Simulation summary

delta′-NbN, -0.75% uniaxial strain along [1-100] / HISS / softest optical mode frequency at q = 0 (negative if unstable): 182.5 cm⁻¹
Ta2ZrN3 [Ima2] / r2SCAN / DOS within ~0.4 eV of EF: 0.236 states/eV per atom
SrH2CdO2Cl2 [#156] / MACE-MPA-0 (machine-learned potential) / mean atomic volume: 18.0 Å3/atom
RbKAgNbO4 [#82] / MACE-MPA-0 (machine-learned potential) (remark: doubtful: the cell and its end members may not have kept one structure) / enthalpy of mixing ΔH_mix from the I-4 end members K2AgNbO4 and Rb2AgNbO4: 8.719 meV/atom
Y2NiAg [#38] / PBEsol / mean atomic volume: 21.6 Å3/atom
HfS2 [#166] / rVV10 / mean atomic volume: 23.2 Å3/atom
AuIrS2 [#166] / PBEsol / incompressibility: 134 GPa
MgHg6Se5Te2 [#160], -0.8% biaxial strain in the (0001) plane / optPBE-vdW / theoretical bandgap energy: 0.00 eV
HfAuSn [F-43m] / LDA / mean atomic volume: 21.5 Å3/atom
Ir2AgAuSn8 [#139] / HSE06 / incompressibility: 89 GPa
Ru2CoAl4 [R-3m], +2% uniaxial strain along [11-20], other dimensions held / PBEsol / DOS within ~0.2 eV of EF: 0.523 states/eV per atom / energy relative to the unstrained structure: 4.702 meV/atom / uniaxial normal stress (compression negative): 5.246 GPa
Fe2Ni3Ag [P4/mmm] / LDA (remark: doubtful: it includes the strain energy of another functional's geometry) / formation energy from the elements: 0.10 eV/atom
monoclinic Gd2O3 / HSE06 / highest spin magnetic moment among all atomic sites: 6.931 μ_B
NaSrCaInBr6 [#146] / LDA (remark: doubtful: it relaxed to a cell whose proportions differ from the given one's by over 8%) / formation energy from the elements: -2.15 eV/atom
SbAsP2 [#8] / optB88-vdW / DOS within ~0.4 eV of EF: 0.158 states/eV per atom / enthalpy of mixing ΔH_mix from the P-3m1 end members AsP and SbP: 7.455 meV/atom
ordered Mg0.25Hg0.5Zn0.25Te [#25], on the lattice of CdHg2ZnTe4 / MACE-MPA-0 (machine-learned potential) / softest optical mode frequency at q = 0 (negative if unstable): 27.70 cm⁻¹
CuAuZnGeSe4 [#82] / PET-MAD-S 1.6 (machine-learned potential) / formation energy from the elements: -0.33 eV/atom
Ga3NAs2 [I-4m2], +0.5% biaxial strain in the (001) plane / r2SCAN (remark: doubtful: the result may have an error that comes from the set-up or the analysis) / largest Ga–ligand distance in the first coordination shell: 2.393 Å
Au7Co [#225] / HISS (remark: not the ground state) / DOS within ~0.2 eV of EF: 0.254 states/eV per atom / spin polarisation of the electronic states near the Fermi level: 0.45 % / highest spin magnetic moment among all atomic sites: 2.041 μ_B
TiCu2 [#129] / vdW-DF-C09 / formation energy from the elements: -0.07 eV/atom
TiO [P-62m], -2.4% biaxial strain in the (10-10) plane / HSE06 (remark: without LO-TO splitting) / highest-frequency Γ mode without LO–TO splitting: 629 cm⁻¹
NiB4 [R-3m], -2% biaxial strain in the (0001) plane / r2SCAN / strain perpendicular to the (0001) plane: 1.375 %
Cd3ZnO4 [Cmmm] / HSE06 / theoretical bandgap energy: 0.89 eV; vs experiment: Cd3ZnO4 (alloy, Fm-3m): optical gap 2.8 eV
LiAuGe2 [P-6m2] / PBEsol (remark: without LO-TO splitting) / highest-frequency Γ mode without LO–TO splitting: 400 cm⁻¹
ordered CaHf0.5Zr0.5Sb0.5P1.5 [#6], -0.5% biaxial strain in the (001) plane / HSE03+SOC / mean atomic volume: 22.6 Å3/atom
Rb2KTcO4 [#82] / PBEsol / formation energy from the elements: -1.57 eV/atom
ordered Ta0.75Nb0.25NiGa [#215] / r2SCAN / effective mass of electrons: 0.42 m₀
ordered Ga0.875Al0.125 [#225] / LDA / DOS within ~0.2 eV of EF: 0.390 states/eV per atom
Ti2MoAlC2 [#156] / r2SCAN / formation energy from the elements: -0.70 eV/atom
Cu4HfTe4 [#121] / BEEF-vdW / harmonic mean of the directional hole effective masses: 0.544 m₀
KPSSe2 [#71] / r²SCAN+SOC / theoretical bandgap energy: 1.39 eV
Na3PS3 [R3m] / r2SCAN (remark: doubtful) / effective mass of electrons: 0.79 m₀